Compound; Space group; Case; Method; Result; observed
Co2PtPd; Pmmm; -; SevenNet-0 (machine-learned potential); "arithmetic mean of the Voigt and Reuss shear moduli 63.44 GPa; Young's modulus (Voigt–Reuss–Hill average) 171.2 GPa; Poisson's ratio (Voigt–Reuss–Hill average) 0.350; speed of sound (longitudinal, polycrystalline) 4.609 km/s; isotropic aggregate VS 2.216 km/s; elastic Debye temperature θD 311.7 K"; -
Nb₅C₂N₃; R-3m, No. 166; ε_biax = +0.5% in the (10-10) plane; DFT-PBE; "unit cell dimension c 38.99 Å; ρ_calc 7.947 g/cm^3; mean nearest-neighbor separation 2.205 Å; d_min(C–first shell) 2.183 Å; distance from carbon to the furthest atom in its first coordination sphere 2.193 Å; strain along the (10-10) plane normal -0.380 %"; -
Ba2In2O5; Ima2; -; DFT-PBEsol; computed energy band gap 1.0 eV; optical gap = 2.94 eV (at an unstated temperature, by diffuse reflectance spectroscopy, on a polycrystal)
PtNi₃Si₄; R3, No. 146; -; DFT-PBEsol; volume per atom 12 Å³/atom; -